When cubic ordered Sn0.5Ge0.5 in F-43m, No. 216 ((110) in-plane biaxial strain of -1.5%) is calculated with GFN1-xTB (tight binding), the volume is 27.9 Å³/atom.

When RbRhSe2 in R-3m is calculated with vdW-DF3-opt2, the volume is 23.8 Å³/atom.

We ran r2SCAN+rVV10 on triclinic AlPO3Se in P1, No. 1 and found that its volume is 17.5 Å³/atom.

When hexagonal NbIrGe in P-6m2, No. 187 is calculated with MACE-MPA-0 (machine-learned potential), the volume is 15.5 Å³/atom. Experimentally, NbIrGe (Pnma) has a volume of 15.52 Å³/atom (diffraction).

When rhombohedral ordered Sc0.5In0.25Al0.25N in R-3m, No. 166 is calculated with optB86b-vdW, the volume is 11.0 Å³/atom.

We ran LAK on cubic La3AlO in Pm-3m, No. 221 and found that its volume is 26.7 Å³/atom.

When B2 PtAl is calculated with optB88-vdW, the volume is 14.8 Å³/atom.

We ran PET-OMat-S+D3(BJ) (machine-learned potential) on tetragonal NaScSe2 in I-42d, No. 122 (remark: doubtful: it relaxed to a cell whose proportions differ from the given one's by over 8%) and found that its volume is 27.0 Å³/atom.

We ran MACE-MPA-0+D3(BJ) (machine-learned potential) on ZrTiHfS6 in Cm and found that its volume is 21.0 Å³/atom.

When AlB2-type YB2 in P6/mmm is calculated with r2SCAN, the volume is 12.1 Å³/atom. Measurements on it find a volume of 11.98 Å³/atom (diffraction).

When hexagonal CrGa2 in P6/mmm, No. 191 is calculated with SCAN, the volume is 15.3 Å³/atom.

We ran PET-OMat-S (machine-learned potential) on trigonal Th2N2Se in P-3m1, No. 164 (under uniaxial strain of -2% in the [1-100] direction) and found that its volume is 20.2 Å³/atom.

We ran r2SCAN+D3(BJ) on Zn2P2Se5S in P1 and found that its volume is 22.2 Å³/atom.

We ran rev-vdW-DF2 on h-BN in P6_3/mmc, No. 194 (under 2 GPa pressure) and found that its volume is 8.5 Å³/atom. Experimentally, BN (P63/mmc) at ambient pressure has a volume of 9.04 Å³/atom (diffraction).

When CsBr2 in C2/m is calculated with PBEsol, the volume is 44.6 Å³/atom.

When V3C2 in R-3c is calculated with vdW-DF3-opt2, the volume is 10.1 Å³/atom.

We ran r2SCAN on tetragonal CaRu2SiGe in I4mm, No. 107 and found that its volume is 17.4 Å³/atom.

When rhombohedral NaLaIn2Cl6 in R3, No. 146 is calculated with r2SCAN+SOC, the volume is 31.8 Å³/atom.

We ran MACE-MPA-0 (machine-learned potential) on hexagonal ordered Ti3In0.5Ga0.5 in P-6m2, No. 187 and found that its volume is 17.3 Å³/atom.

We ran HSE06+D3 on H2P2ZrO6 in P-3m1 and found that its volume is 12.9 Å³/atom. In experiments on H2P2ZrO6 (P-3m1), the volume is 12.89 Å³/atom (diffraction).

When trigonal NaCaYF6 in P3, No. 143 is calculated with r2SCAN, the volume is 12.1 Å³/atom.

When monoclinic ordered InAs0.25P0.25Sb0.5 in Cm, No. 8 is calculated with r2SCAN, the volume is 30.9 Å³/atom.

When InAl2As2Bi in P3m1 is calculated with PBEsol, the volume is 27.5 Å³/atom.

We ran HSE06 on rhombohedral Au2SnSb in R-3m, No. 166 and found that its volume is 23.1 Å³/atom.